DFT results

In experiments on PrNi5 (P6/mmm), the volume is 14.17 Å³/atom (diffraction).
Q: What does CHGNet 0.3.0 (machine-learned potential) give for PrNi5 (P6/mmm)?
A: The atomic volume is 14.1 Å³ per atom.

Task: estimate the HSE06+D3 result for γ-indium(II) selenide (R3m) (+2.4% biaxial strain parallel to (10-10)).
Answer: atomic volume 31.3 Å³ per atom

Q: What does r2SCAN give for MgV2S4 (Fd-3m) (parallel magnetic moments)?
A: The atomic volume is 19.1 Å³ per atom.

Task: estimate the PBEsol result for La2OSeF2 (R-3m).
Answer: atomic volume 17.9 Å³ per atom

As measured, C2H4N4 (Cc) has a volume of 10.35 Å³/atom (296 K, diffraction).
Task: estimate the rVV10 result for C2H4N4 (Cc).
Answer: atomic volume 9.6 Å³ per atom

Task: estimate the LDA result for Zn2SnTe4 (I-42m).
Answer: atomic volume 30.3 Å³ per atom

Task: estimate the r2SCAN result for Ag2ZnAlTe4 (Fmm2).
Answer: atomic volume 30.2 Å³ per atom

Task: estimate the r2SCAN result for Mo4ZrN4 (I4/m).
Answer: atomic volume 11.1 Å³ per atom

Q: What does r²SCAN+D3(BJ) give for bromoform (CHBr3) (P6_3)?
A: The atomic volume is 23.8 Å³ per atom.

Q: What does r2SCAN give for LuSe2 (C2/m)?
A: The atomic volume is 26.9 Å³ per atom.

Q: What does r2SCAN give for GaBiTe2 (P-1)?
A: The atomic volume is 31.2 Å³ per atom.

Q: What does GFN1-xTB (tight binding) give for Cu7Cd (Fm-3m) (at 5 GPa)?
A: The atomic volume is 13.6 Å³ per atom.

Task: estimate the PET-OMat-S (machine-learned potential) result for BaZnIn (C2/m).
Answer: atomic volume 30.3 Å³ per atom

Q: What does mBEEF give for Mg4Au3Ga (R-3m)?
A: The atomic volume is 17.3 Å³ per atom.

Task: estimate the vdW-DF3-opt2 result for La2Pd4P3 (I-4m2).
Answer: atomic volume 18.8 Å³ per atom

Q: What does MEAM (force field) give for Ni5Cu7 (P3m1)?
A: The atomic volume is 11.4 Å³ per atom.

Task: estimate the MACE-MPA-0+D3(BJ) (machine-learned potential) result for Cs2Ba2STe2 (C2/m).
Answer: atomic volume 45.4 Å³ per atom

Q: What does PBEsol give for TaTi3P4 (C2) (P = 4 GPa)?
A: The atomic volume is 14.8 Å³ per atom.

As measured, VCo3 (P6/mmm) has a volume of 11.21 Å³/atom (diffraction).
Task: estimate the TM result for L12 VCo3.
Answer: atomic volume 10.5 Å³ per atom

Task: estimate the PBEsol result for AgSbSeS (R3m).
Answer: atomic volume 21.5 Å³ per atom

Q: What does SevenNet-0 (machine-learned potential) give for CdZn4O5 (I4/mmm)?
A: The atomic volume is 11.0 Å³ per atom.

Q: What does PET-MAD-S 1.6 (machine-learned potential) give for Pd3Se4 (C2/m) (ε_[100] = -1.5%, uniaxial)?
A: The atomic volume is 19.7 Å³ per atom.

Experiment gives HfSb2 (Pnnm) a volume of 24.00 Å³/atom (diffraction).
Q: What does r2SCAN give for HfSb2 (Pnma)?
A: The atomic volume is 23.8 Å³ per atom.

Task: estimate the PET-OMat-S (machine-learned potential) result for CaPt4Ag (F-43m).
Answer: atomic volume 18.3 Å³ per atom

Q: What does PBEsol give for SrCaNi4F12 (C2/m)?
A: The atomic volume is 13.1 Å³ per atom.

Experimentally, SeO2 (P42/mbc) has a volume of 14.65 Å³/atom (173 K, diffraction).
Task: estimate the r²SCAN+D3(BJ) result for SeO2 (selenium(IV) oxide) (Pmc2_1).
Answer: atomic volume 14.0 Å³ per atom

Measurements on Ni2CuSn (Fm-3m) find a volume of 13.05 Å³/atom (diffraction).
Q: What does LDA give for Heusler Ni2CuSn?
A: The atomic volume is 12.4 Å³ per atom.

Task: estimate the PBEsol result for CoNi3PtGe (P3m1).
Answer: atomic volume 11.7 Å³ per atom

Task: estimate the r²SCAN+D3(BJ) result for C4Br2F6Te (C2/c) (P = 1.5 GPa).
Answer: atomic volume 16.4 Å³ per atom

In the lab, AsSb (R-3m) shows a volume of 25.35 Å³/atom (diffraction).
Task: estimate the r²SCAN+rVV10 result for AsSb (P6_3/mmc).
Answer: atomic volume 24.6 Å³ per atom

Q: What does LDA give for PbHg3Te4 (I-42m)?
A: The atomic volume is 36.0 Å³ per atom.

Task: estimate the optPBE-vdW result for LaAu2InO4 (C2/m).
Answer: atomic volume 17.7 Å³ per atom